Computed values

With r²SCAN+SOC, we obtain for Pt₇Mn (Cmmm) (+1.5% biaxial strain in the (001) plane) a calculated E_gap of 0.00 eV.
With HSE06, we obtain for Sr2TiRuO6 (P4/mmm) (P4/mmm order with 67% unlike pairs) a calculated E_gap of 0.00 eV.
With LDA, we obtain for CsHI2 (I4/mcm) a lowest optical phonon frequency at Γ (imaginary shown as negative) of 16.12 cm⁻¹.
With LDA, we obtain for alpha-caesium lead bromide a hole effective mass (harmonic mean over directions) of 0.117 m_e. Experiment gives CsPbBr3 (Pnma) a hole mass of 0.24 m_e (single crystal, angle-resolved photoelectron spectroscopy).
With r²SCAN+D3(BJ), we obtain for C₄H₁₂Br₄FeP (F4̄3m) (at 0.5 GPa) a magnetic moment of 0.23 Bohr magnetons per atom.
Calculations on W₅S₈ (C2/m) with PET-MAD-S 1.6 (machine-learned potential) yield a V/N of 17.2 Å^3/atom.
With r²SCAN, we obtain for TaNb4MoC3 (Cm) a theoretical density of 9.173 g/cm^3, a mean nearest-neighbour (NN) spacing of 2.167 Å, an a-axis lattice constant of 16.18 Å, a b-axis lattice constant of 3.117 Å, a cell length c of 4.913 Å and a conventional unit cell angle β of 90.07 deg.
Calculations on C₇H₄BrNS (P2₁) with rVV10 yield a G_Hill of 4.28 GPa, an isotropic Young's modulus in the Voigt–Reuss–Hill (VRH) scheme of 11.53 GPa and a Voigt-Reuss-Hill Poisson ratio ν_VRH of 0.348.